Computed values

formula & space group & system & theory & result & experiment \\
\hline
Zr3S2Se4 & P-3m1 & - & r2SCAN+D3(BJ) & lattice constant a 3.747 Å; lattice constant c 18.18 Å & - \\
anti-ThCr2Si2-type BiLa2O2 & - & - & PBE & lattice constant a 4.093 Å; lattice constant c 14.30 Å; density 7.193 g/cm³; mean distance to the nearest neighbour 2.651 Å; shortest distance between two atoms 2.380 Å & a = 4.084 Å (powder) \\
Mg3ZnO4 & R-3m & - & PBEsol & lattice constant a 2.992 Å; lattice constant c 29.23 Å; density 4.447 g/cm³; mean distance to the nearest neighbour 2.107 Å; shortest distance between two atoms 2.097 Å & - \\
HfS2Se2Zr & P3m1, #156 & As_{S} center (next to 3 Zr), 1 of 8 replaced & PBE+D3(BJ) & lattice constant a 3.668 Å; lattice constant c 11.74 Å; mean distance from the doped site to its 3 nearest neighbours 2.667 Å; change in volume per atom -0.920 % & - \\
cubic potassium tantalum oxide & - & - & PBEsol & lattice constant a 3.990 Å; density 7.006 g/cm³; mean distance to the nearest neighbour 2.160 Å; mean distance from Ta to its 6 nearest neighbours 1.995 Å & a = 3.989 Å (perovskite, cubic or pseudocubic cell), density = 7.022 g/cm³ (cubic perovskite, calculated from crystal structure) \\
CuPt-ordered AsGa2Sb & - & Si_{As} center, 1 of 7 replaced & r2SCAN & lattice constant a 4.153 Å; lattice constant c 20.59 Å; mean distance from the doped site to its 4 nearest neighbours 2.421 Å; change in volume per atom -0.611 % & - \\
CdHg2Se3 & P3m1, #156 & - & r2SCAN & lattice constant a 4.364 Å; lattice constant c 10.67 Å & - \\
Ge3Si & P3m1, #156 & As_{Ge} center (site 4 of 6), 16.7% As doping & PBEsol & lattice constant a 4.023 Å; lattice constant c 12.75 Å; mean distance from the doped site to its 4 nearest neighbours 2.462 Å; change in volume per atom 1.765 % & - \\
MoN2Nb & P63/mmc, #194 & - & PBE & lattice constant a 2.889 Å; lattice constant c 11.58 Å; density 8.603 g/cm³; mean distance to the nearest neighbour 2.182 Å; shortest distance between two atoms 2.155 Å & - \\
rocksalt scandium antimonide & - & - & PBE & lattice constant a 5.878 Å; density 5.452 g/cm³; mean distance to the nearest neighbour 2.939 Å; shortest distance between two atoms 2.939 Å & a = 5.838 Å (diffraction) \\
GeO4Si & C2, #5 & - & r2SCAN & lattice constant a 8.972 Å; lattice constant b 5.000 Å; lattice constant c 8.934 Å; density 2.944 g/cm³; mean distance to the nearest neighbour 1.668 Å; β of the conventional cell 112.0 ° & - \\
Al3As2InSb2 & Pmm2, #25 & - & PBEsol & lattice constant a 4.246 Å; lattice constant b 4.267 Å; lattice constant c 12.03 Å & - \\
Ge3N8Si3 & Cc, #9 & Sb_{Ge} center (site 2 of 3), 1 of 6 replaced & PBEsol & lattice constant a 8.168 Å; lattice constant b 13.96 Å; lattice constant c 5.803 Å; mean distance from the doped site to its 4 nearest neighbours 2.049 Å; change in volume per atom 3.210 % & - \\
HfSi2Zr & P21/m, #11 & - & PBE & lattice constant a 5.285 Å; lattice constant b 3.799 Å; lattice constant c 6.957 Å; density 7.750 g/cm³; mean distance to the nearest neighbour 2.601 Å; β of the conventional cell 90.17 ° & - \\
As3PTa4 & C2, #5 & Ge_{P} center, 16.7% Ge doping & r2SCAN & lattice constant a 4.839 Å; lattice constant b 11.62 Å; lattice constant c 4.840 Å; mean distance from the doped site to its 6 nearest neighbours 2.630 Å; change in volume per atom 0.449 % & - \\
HfN2Ti & P4/mmm, #123 & - & PBEsol & lattice constant a 3.098 Å; lattice constant c 4.364 Å; density 10.09 g/cm³; mean distance to the nearest neighbour 2.182 Å; shortest distance between two atoms 2.182 Å & - \\
YAl3O6 & R3 & - & LDA & lattice constant a 4.979 Å; lattice constant c 13.03 Å; density 4.733 g/cm³; mean distance to the nearest neighbour 1.888 Å; mean distance from Al to its 6 nearest neighbours 1.911 Å & - \\
HfN4Ti2Zr & P-1, #2 & vanadium substituting for Ti, 1 of 8 replaced & r2SCAN & lattice constant a 3.123 Å; lattice constant b 5.350 Å; lattice constant c 5.418 Å; mean distance from the doped site to its 6 nearest neighbours 2.182 Å; change in volume per atom -0.433 % & - \\
AlGaO3 & - & (0001)-oriented slab, ~9 Å thick & PBE & lattice constant a 4.932 Å; mean distance to the nearest neighbour 1.873 Å; height between the outermost atoms 6.969 Å & - \\
SiGe5N8 & Pm & - & PBEsol & lattice constant a 7.973 Å; lattice constant b 3.054 Å; lattice constant c 7.988 Å & - \\
chromium tantalate & Cmmm, #65 & - & PBE & lattice constant a 6.514 Å; lattice constant b 6.637 Å; lattice constant c 3.072 Å; density 7.425 g/cm³; mean distance to the nearest neighbour 1.995 Å; shortest distance between two atoms 1.984 Å & - \\
Ge7Si5 & P3m1 & Ga substituting for Si (site 4 of 5), 1 in 15 & r2SCAN & lattice constant a 3.920 Å; lattice constant c 19.49 Å; mean distance from the doped site to its 4 nearest neighbours 2.423 Å; change in volume per atom 0.322 % & - \\
antifluorite dipotassium sulfide & - & - & PBE & lattice constant a 7.467 Å; density 1.759 g/cm³; mean distance to the nearest neighbour 3.233 Å; mean distance from S to its 8 nearest neighbours 3.233 Å & a = 7.391 Å (antifluorite), density = 1.81 g/cm³ (287 K) \\
CoNb4P & P4/mcc, #124 & - & PBE & lattice constant a 6.133 Å; lattice constant c 5.012 Å & a = 6.118, c = 4.996 Å (Nb4CoSi type, X-ray diffraction) \\